Calculated properties

PET-OMat-S+D3(BJ) (machine-learned potential) predicts that Sn5S4Se6 in P-3m1 has an E_f of -0.43 eV atom⁻¹.

PET-OMat-S (machine-learned potential) predicts that NiPtGeSi in Pmn21 has a lowest optical phonon frequency at Γ (imaginary shown as negative) of 67.17 1/cm.

GGA-PBE predicts that the (11-20) surface of NbSiC2 in P63mc (8.0 Å film) has a surface energy γ of 1.67 J/m2.

vdW-DF-cx predicts that ReMoS2Te2 in Cm (remark: doubtful: it includes the strain energy of another functional's geometry) has an E_f of -0.32 eV atom⁻¹.

GGA-PBE predicts that the (010) facet of TaTiGe2 in Amm2 (8.9 Å thin film) (remark: doubtful: it includes the strain energy of another functional's geometry) has a surface energy γ of 1.66 J/m2.

PBE0@PBE predicts that the (10-10) facet of wurtzite GaP (6.6 Å thin film) has a calculated bandgap energy of 2.87 eV. In experiments on GaP (wurtzite, P63mc), the band gap is 2.13 eV (nanostructure, 4 K).

DFT-LDA gives the (11-20) surface of InNbSi2 in R3m (6.9 Å film) (remark: doubtful: it includes the strain energy of another functional's geometry) a surface energy γ of 1.24 J/m2.

r2SCAN+D3(BJ)-ATM predicts that a neutral sulfur antisite on the molybdenum site in VMo2WS8 in Imm2 (supercell of 24 atoms) has a DOS near EF (about ±0.4 eV) of 0.411 states/eV per atom.